DFT results

| Formula | Symmetry | System | Method | Remark | Result | observed |
|---|---|---|---|---|---|---|
| ν-SmBO₃ | - | at 600 K | r²SCAN | - | lattice heat conductivity 1.8 W/m-K; isotopically pure lattice thermal conductivity 1.8 W/m-K; κ_L at 100 nm grain size 1.6 W/m-K; phonon thermal diffusivity 0.59 mm²/s; isochoric heat capacity per unit volume 3.01 MJ/(m³ K); specific-heat-weighted anharmonic phonon linewidth in percent of frequency 5.3 | - |
| MgAg₂In | Fm-3m | - | r²SCAN | - | one-dimensional rms displacement of Mg atoms at 298 K 0.133 Å; one-dimensional rms displacement of Ag atoms at 298 K 0.151 Å; one-dimensional rms displacement of In atoms at 298 K 0.129 Å | - |
| BaNi₂V₂O₈ | R-3 | at 600 K | r²SCAN+U | - | frequency at 50% cumulative lattice thermal conductivity 57 cm^-1; frequency at 90% cumulative lattice thermal conductivity 265 cm^-1 | - |
| NaInSi₂O₆ | C2/c | at 300 K | r²SCAN | - | κ_L along a in a single 100 nm grain 2.6 W/m-K; lattice thermal conductivity along the b axis within a single 100 nm grain 2.4 W/m-K; grain-interior phonon thermal conductivity parallel to c at 100 nm grain size 5.4 W/m-K | - |
| BaZnMnTe3 | Cmcm | at 300 K | r²SCAN+rVV10 | - | frequency below which phonons contribute 50% of κ_L in 100 nm grains 46 cm^-1; frequency below which phonons contribute 90% of κ_L in 100 nm grains 91 cm^-1 | - |
| NbNiTe₅ | Cmcm | electron carriers | HSE06 + SOC | - | thermoelectric power (TEP) at 300 K with doping of 1e+18 per cubic centimetre 1 μV/K; thermoelectric power (TEP) at 300 K with doping of 1e+19 per cubic centimetre 1 μV/K; thermoelectric power (TEP) at 300 K with doping of 1e+20 per cubic centimetre 1 μV/K; thermoelectric power (TEP) at 300 K with doping of 1e+21 per cubic centimetre 3 μV/K | - |
| Th2B2C3 | Pnnm | - | r²SCAN | - | mean force-constant self-term for Th 200 N/m; mean force-constant self-term for B 306 N/m; mean force-constant self-term for C 275 N/m | - |
| Sr₃AgSbO₆ | R-3c | electron carriers | r²SCAN + SOC | - | maximum S²σ/τ at 300 K 2.6 ×10¹⁰ W/(m K² s); maximum S²σ/τ at 600 K 7.1 ×10¹⁰ W/(m K² s); maximum S²σ/τ at 900 K 13 ×10¹⁰ W/(m K² s) | - |
| chalcopyrite ZnGeSb₂ | - | - | r²SCAN+rVV10 | may be too low, without LO-TO splitting | largest phonon frequency in the Brillouin zone 231 cm^-1 | - |
| CuWO₄ | P-1 | at 600 K | r²SCAN | - | a-axis phonon thermal conductivity κ_ph 2.4 W/m-K; lattice thermal conductivity along the b axis 3.3 W/m-K; lattice part of the thermal conductivity along c 2.9 W/m-K | - |
| L12 Fe₃Ga | Pm-3m | - | r²SCAN | - | mean linear thermal expansivity at 1000 K 14.4 ppm/°C; mean linear thermal expansivity at 1300 K 14.8 ppm/°C | - |
| Sr₇H₁₂Br₂ | P-6 | - | r²SCAN | - | stiffness matrix element C11 71.8 GPa; stiffness matrix element C12 20.3 GPa; stiffness matrix element C13 21.7 GPa; stiffness matrix element C33 81.3 GPa; stiffness matrix element C44 30.8 GPa | - |
| MgCdS2 | P-4m2 | at 300 K | r²SCAN | - | a-axis phonon thermal conductivity κ_ph 13 W/m-K; lattice thermal conductivity along the b axis 13 W/m-K; lattice part of the thermal conductivity along c 9.7 W/m-K | - |
| ordered ZnSe₀.₅S₀.₅ | R3m | Se 3d core electrons, reference: 2H-NbSe2, in space group 194 | r²SCAN | - | E_B measured from E_VBM 53.43 eV; ΔBE 0.33 eV; initial-state contribution to the binding energy shift -0.54 eV; final-state contribution to the core-level shift 0.87 eV | - |
| SnSe2 | R-3m | at 300 K | r²SCAN+rVV10 | - | a-axis phonon thermal conductivity κ_ph 10 W/m-K; lattice thermal conductivity along the b axis 10 W/m-K; lattice part of the thermal conductivity along c 1.8 W/m-K | SnSe2 (P-3m1): thermal conductivity = 6.9 W/(m K) (single crystal, in the basal plane, 300 K, laser flash), thermal conductivity = 0.9 W/(m K) (single crystal, along c, 300 K, laser flash) |
| K₂CuAs | Cmcm | electron carriers | r²SCAN + SOC | - | thermoelectric power (TEP) at 900 K with doping of 1e+18 per cubic centimetre -571 μV/K; thermoelectric power (TEP) at 900 K with doping of 1e+19 per cubic centimetre -375 μV/K; thermoelectric power (TEP) at 900 K with doping of 1e+20 per cubic centimetre -197 μV/K; thermoelectric power (TEP) at 900 K with doping of 1e+21 per cubic centimetre -92 μV/K | - |